Calculated properties

Formula, Symmetry, Case, Method, Remark, Result, lab value
C₂H₂N₂S₂, "Pbca, no. 61", at 3 gigapascals, HSE06+D3(BJ), -, volume 11.9 Å3/atom, "C2H2N2S2 (Pbca) at ambient pressure: volume 14.53 Å³/atom (296 K, diffraction)"
Hf₃PbO, "Cmcm, no. 63", -, PBEsol, -, computed band gap Eg 0.00 eV, -
Ti₂InN MAX phase, -, +3% (0001) biaxial strain, r²SCAN, -, volume 14.9 Å3/atom, -
Nb₃Cu, "Pm-3n, no. 223", lattice parameters set to Nb₃Au values, HSE06, -, density of states within about 0.2 eV of the Fermi energy 1.216 states/eV per atom; VRH Poisson's ratio 0.381; polycrystalline longitudinal elastic wave velocity vl 4.771 km s⁻¹; transverse wave speed cT in a polycrystalline solid 2.094 km s⁻¹; elastic Debye temperature θD 270.6 K, -
Si, -, -, Tersoff (force field), -, shear modulus (VRH average) 51.68 GPa; Hill Young's modulus EH 131.8 GPa; elastic modulus C11 142.5 GPa; elastic modulus C12 75.40 GPa; elastic modulus C44 69.02 GPa; VRH Poisson's ratio 0.275, "shear modulus 64.1 GPa, Young's modulus 165 GPa (bulk), C11 166 GPa (single crystal, 300 K), C12 63.93 GPa (diamond, 298 K, p-type, 410 ohm cm, ultrasound), C44 80 GPa (single crystal, 300 K), Poisson's ratio 0.22 (298 K)"
In₅GaAl₂Sb₈, "Cm, no. 8", "+3% biaxial strain parallel to (001), zero out-of-plane strain", PBEsol, -, nearest-neighbor distance averaged over all atoms 2.913 Å; d_min(Ga–first shell) 2.781 Å; longest Ga bond length in the first coordination shell 3.922 Å, -
Ti₂MoGa₂, "P4/mbm, no. 127", -, SCAN, doubtful: it includes the strain energy of another functional's geometry, E_form -0.45 eV atom⁻¹, -
CaPd₄In₂Sn, "R-3m, no. 166", -, r²SCAN, -, volume 18.4 Å3/atom, -
Pt₂NiSi₂, "P3m1, no. 156", -, PBEsol, -, E_form -0.34 eV atom⁻¹, -
TaW4CrN6, P-6m2, -, PBEsol, -, volume 9.9 Å3/atom, -
Hf₂Ir₂CoNiAl₂, "P-4m2, no. 115", [100] axis strained uniaxially by -2%, SevenNet-l3i5 (machine-learned potential), -, volume 15.0 Å3/atom, -
Mn2Rh3Ge, P-3m1, at 3 GPa, PBEsol, -, unit-cell parameter a 4.216 Å; lattice constant c 5.176 Å; density 10.24 g/cm^3; nearest-neighbor distance averaged over all atoms 2.575 Å; d_min(Rh–first shell) 2.573 Å; longest Rh bond length in the first coordination shell 2.598 Å, -
SrPbSCl₂, "P2/m, no. 10", lattice parameters set to SrCaSCl₂ values, SOGGA11-X, -, computed Eg^dir 4.593 eV, -
TeSe₂, "C2, no. 5", -, RS-DDH, -, computed band gap Eg 0.97 eV, -
Nb₅MnAu₄, "P4/mmm, no. 123", -, r²SCAN, -, density 12.90 g/cm^3; nearest-neighbor distance averaged over all atoms 2.804 Å; unit-cell parameter a 2.893 Å; lattice constant c 20.11 Å; mean distance between the gold site and the 12 closest atoms 2.925 Å, -
Cu2HgPbSeTe3, Cm, -, SevenNet-0 (machine-learned potential), without LO-TO splitting, highest optical phonon frequency at Γ 191 cm-1, -